First-principles data

Sc6InAlC2 [P4/mmm], W substituting for Sc (site 3 of 3), 1 in 18 / DFT (PBE) (remark: doubtful: it includes the strain energy of another functional's geometry) / energy of substitution: 1.71 eV
CaSb2 [P2_1/m], substitutional gallium impurity at the antimony site (6-fold site), 1 of 16 replaced / PET-OMat-S (machine-learned potential) / energy of substitution: 0.30 eV
rock-salt KCl [Fm-3m], (001) surface, 18.7 Å film / PBE+D3(BJ) / E_vac − E_CBM: 1.14 eV [measured: KCl (Fm-3m): electron affinity 0.6 eV (published photoelectric threshold minus luminescence-excitation gap)]
ordered AlSe0.75S0.25 [P3m1] / PBE+D3(BJ) / unit cell dimension a: 3.686 Å / c: 16.11 Å